Simulation summary

## TlAlSe2 in I4/mcm
r2SCAN results
atomic volume: 27 A^3/atom

## AgBiW2O8 in C2/m, neutral O vacancy, O-rich
r2SCAN results
formation enthalpy: 4.3 eV

## GaHf3N2 in P63/mmc, no. 194
r²SCANh results
atomic volume: 14 A^3/atom

## Ca2FeIr5B2 in P4/mbm
r2SCAN results
atomic volume: 14 A^3/atom

## CrSn7O16 in Immm, no. 71
r²SCANh results
calculated electronic band gap: 1.9 eV

## Na2ThCl6 in P42/mnm, no. 136
r2SCAN results
energy of the self-trapped electron level below the conduction band edge: 1.89 eV
E_ST (electron): 0.92 eV
electron self-trapping energy at a metal or metalloid site: 0.92 eV

## Al8C3N4 in R-3m, no. 166
r2SCAN results
atomic volume: 11 A^3/atom
experimental value: volume 10.93 Å³/atom (diffraction)

## AgNbO3 in Cmcm
HSE06 results
calculated minimum direct band gap: 2.58 eV
D_calc: 6.83 g/cm^3
formation energy with respect to competing phases: 55 meV/atom
experimental value: AgNbO3 (Pbcm): band gap 2.8 eV (polycrystal, UV-vis absorption); AgNbO3 (perovskite type): density 6.782 g/cm³ (X-ray cell volume)

## Hf3Ni4Ge4(011) surface in Immm, no. 71, spin polarisation off
r2SCAN results
surface energy σ: 1.9 J/m²

## Ti2PtAl in I4/mmm, no. 139
r2SCAN results
D_calc: 8.34 g/cm^3
formation energy with respect to competing phases: 104 meV/atom
cohesion energy: 5.36 eV/atom
total density of states (TDOS) at E_F: 0.45 per eV per atom

## LaInO in P4/nmm, no. 129
r2SCAN results
D_calc: 6.25 g/cm^3
formation energy with respect to competing phases: 23 meV/atom
cohesion energy: 5.34 eV/atom
total density of states (TDOS) at E_F: 0.48 per eV per atom

## CsCl-type RuSi, single zinc impurity atom
r2SCAN results
enthalpy of dissolution per Zn atom: -1.18 eV
heat of solution of zinc at its solubility limit: -0.50 eV
change in crystal volume on incorporating a single zinc impurity: 0.3 Å^3